| compound | symmetry | case | method | remark | result | experiment |
|---|---|---|---|---|---|---|
| ordered HgS0.5Se0.5 | P-4m2 | +0.5% biaxial strain in the (001) plane | MACE-MPA-0 (machine-learned potential) | - | V/N 29.2 A^3/atom | - |
| BaSrTi2O6 | P4/mmm | on the lattice of BaSrHf2O6 | MS2 | doubtful | electron effective mass 0.70 m_e | - |
| Co2W2CS | Pmn21 | +2% uniaxial strain along [010] | SevenNet-0 (machine-learned potential) | - | strain energy Es 2.202 meV/atom; σ_uniaxial (tensile > 0) 2.986 GPa | - |
| ReVS2Te2 | P-6m2 | - | rev-vdW-DF2 | - | mean density of states in a window of roughly ±0.2 eV centred on EF 0.534 states/eV per atom | - |
| orthorhombic-II HfO2 | - | -2% biaxial strain in the (010) plane | GGA-PBE | - | softest optical mode frequency at q = 0 (negative if unstable) 77.10 1/cm; mean high-frequency relative permittivity 5.637; directionally averaged long-wavelength refractive index 2.374 | unstrained HfO2 (phase not stated): electronic permittivity 4 (refractive index squared), refractive index 1.95 (infrared) |
| Fe2CoPdNi4 | Pmmm | -1.5% uniaxial strain along [010] | GGA-PBEsol | - | calculated band gap 0.00 eV | - |
| SnSi5 | Cmc21 | - | GGA-PBE | doubtful: the gap is so narrow that the bands may be inverted | directionally averaged hole effective mass (harmonic mean) 0.287 m_e | - |
| Mo3Ni | Pm-3m | on the lattice of Fe3Ni | PET-OMat-S (machine-learned potential) | - | Voigt–Reuss–Hill shear modulus 200.8 GPa; Hill-averaged Young's modulus 552.0 GPa; elastic tensor component C11 842.3 GPa; elastic tensor component C12 675.9 GPa; elastic tensor component C44 357.1 GPa; VRH Poisson's ratio 0.374 | - |
| beta′-RuTa | - | -2% biaxial strain in the (001) plane | r²SCAN | - | calculated band gap 0.00 eV | - |
| HfZrO4 | P-4m2 | +1.5% biaxial strain in the (001) plane | HSE06@PBE | - | calculated band gap 6.02 eV | - |
| GeSiN2O | P21 | -0.75% biaxial strain in the (100) plane | PET-OMAD-S (machine-learned potential) | - | V/N 12.8 A^3/atom | - |
| BN | P-6m2 | -2.4% biaxial strain in the (0001) plane | rev-vdW-DF2 | doubtful | lattice constant c 6.467 Å | unstrained BN (α, hexagonal, P-6m2): a = 2.504, c = 6.661 Å |
| ZrHfCN | P4/mmm | - | PET-OMat-S (machine-learned potential) | - | softest optical mode frequency at q = 0 (negative if unstable) 181.6 1/cm | - |
| cubic K2TeCl6 | - | - | r²SCAN | - | V/N 29.3 A^3/atom | volume 28.96 Å³/atom (diffraction) |
| Ba3ZrTi2O9 | Pmm2 | +2% uniaxial strain along [001] | r²SCAN | - | V/N 13.8 A^3/atom | - |
| ordered Ga0.5Al0.5P | P-4m2 | +1.5% uniaxial strain along [001] | GGA-PBEsol | - | mean lateral strain ε_lat -0.476 % | - |
| SnPbO2S | P4/mmm | at 3 GPa | GGA-PBE | - | V/N 17.5 A^3/atom | - |
| ordered Sr0.5Ca0.5AlO3 | P4/mmm | +1.5% uniaxial strain along [001], other dimensions held | GGA-PBEsol | - | mean density of states in a window of roughly ±0.2 eV centred on EF 0.640 states/eV per atom | - |
| Hf2N2S | P63/mmc | -3% biaxial strain in the (0001) plane | PET-OMat-S (machine-learned potential) | without LO-TO splitting | ω_max(Γ) 670 1/cm | - |
| SnI2 | - | isolated sheet | PBE+D3 | - | electron affinity (EA) 3.83 eV | - |
| moncheite (PtTe2) | - | - | rev-vdW-DF2 | - | theoretical density 9.951 g/cm³; average distance from each atom to its closest neighbor 2.721 Å; lattice constant a 4.073 Å; lattice constant c 5.230 Å; avg. NN distance at the Te site (3 neighbors) 2.721 Å | density 9.8 g/cm³ (CdI2 type, single crystal, slightly Pt-deficient, trace S, hydrostatic weighing), a = 4.025, c = 5.224 Å (trigonal 1T (CdI2 type), single crystal, X-ray diffraction) |
| ZnSnTe2 | R-3m | - | PET-OMat-S (machine-learned potential) | without LO-TO splitting | ω_max(Γ) 134 1/cm | - |
| Sn2Ge5Si5 | P3m1 | - | LDA | - | E_form 0.09 eV/atom | - |
| Sn2FeNbO6 | Pmm2 | +1.6% uniaxial strain along [010] | LDA | - | total magnetic moment per atom 0.50 μB/atom | - |
| GaCo2Ti | P4/mmm | - | MACE-MPA-0 (machine-learned potential) | - | Voigt–Reuss–Hill shear modulus 73.84 GPa; Hill-averaged Young's modulus 193.9 GPa; elastic tensor component C11 257.9 GPa; elastic tensor component C12 97.46 GPa; elastic tensor component C13 156.6 GPa; elastic tensor component C33 223.6 GPa | - |
| ordered In0.25Al0.25Ga0.5P | Cm | - | MACE-MPA-0 (machine-learned potential) | - | E_form -0.40 eV/atom | - |
| Sc2AlN3 | Immm | +1% uniaxial strain along [001] | GGA-PBE | - | lattice constant a 3.084 Å; b-axis length 4.450 Å; lattice constant c 9.329 Å; theoretical density 4.123 g/cm³; average distance from each atom to its closest neighbor 2.150 Å; shortest bond length from Sc to its first coordination sphere 2.184 Å | - |
| Ge2SiN4 | R3m | +0.75% biaxial strain in the (0001) plane | GGA-PBE | - | electron effective mass 0.39 m_e | - |
| AlMnNaF6 | P321 | - | r²SCAN | - | maximum local spin moment 4.650 μB | - |
| HfTiO4 | Pnc2 | - | LAK | - | calculated minimum direct energy gap 3.698 eV | - |
| Sn2SSe | R-3m | - | r²SCAN | - | theoretical density 5.590 g/cm³; average distance from each atom to its closest neighbor 2.939 Å; lattice constant a 4.186 Å; lattice constant c 20.46 Å; avg. NN distance at the Sn site (6 neighbors) 2.958 Å | - |
| CoNi2Si6 | I4/mmm | - | GFN1-xTB (tight binding) | - | V/N 14.4 A^3/atom | - |